Computed values

cubic La₂MgY (space group Fm3̄m) / r²SCAN+SOC / theoretical bandgap energy: 0.0 eV
tetragonal AlMoNi₂ (space group P4/mmm) / SCAN / theoretical bandgap energy: 0.0 eV
tetragonal H₄LaY (space group P4/mmm), 1/1 superlattice / r²SCAN+SOC / theoretical bandgap energy: 0.0 eV
tetragonal CaCuSb (space group P4/nmm) / hybrid DFT (HSE06) / theoretical bandgap energy: 0.0 eV
orthorhombic BaCaSb₂Sn (space group Cmc2₁) / DFT (r2SCAN) / theoretical bandgap energy: 0.6 eV
monoclinic Al₂GaInP₂Sb₂ (space group Pm) / HISS / theoretical bandgap energy: 1.1 eV
orthorhombic InN₄Sc₂Y (space group Pmmm) / WC / theoretical bandgap energy: 0.7 eV
trigonal Al₂GaP₃ (space group P3m1), -2.4% [0001] uniaxial strain / DD-r²SCANH / theoretical bandgap energy: 2.2 eV
rhombohedral AsB₂Sb (space group R3m) / r²SCAN+D4 / theoretical bandgap energy: 0.8 eV
rhombohedral Ga₃InSe₂Te₂ (space group R3m), (0001)-plane biaxial strain: -1% / DD-r²SCANH+SOC / theoretical bandgap energy: 0.9 eV
CdSiGeO5 (space group C2/c) / r²SCAN+D3(BJ) / theoretical bandgap energy: 2.7 eV
cubic F₆MnRb₂V (space group Fm3̄m) / DFT-PBEsol / theoretical bandgap energy: 1.1 eV
β-Ga2O3 (space group C2/m), -2.4% uniaxial strain along [100] / PBE0 / theoretical bandgap energy: 4.9 eV [measured: unstrained Ga2O3 (beta, monoclinic, C2/m): band gap = 4.85 eV]
orthorhombic AlAsGa₃Sb₃ (space group Pmm2) / hybrid DFT (HSE06) / theoretical bandgap energy: 0.8 eV
orthorhombic AlGaN₃Sc (space group Imm2), (001)-plane biaxial strain: -2% / DFT (r2SCAN) / theoretical bandgap energy: 1.9 eV
C15 LaRu₂ (space group Fd3̄m) / hybrid DFT (HSE06) / theoretical bandgap energy: 0.0 eV [measured: band gap = 0 eV (a metal, no gap)]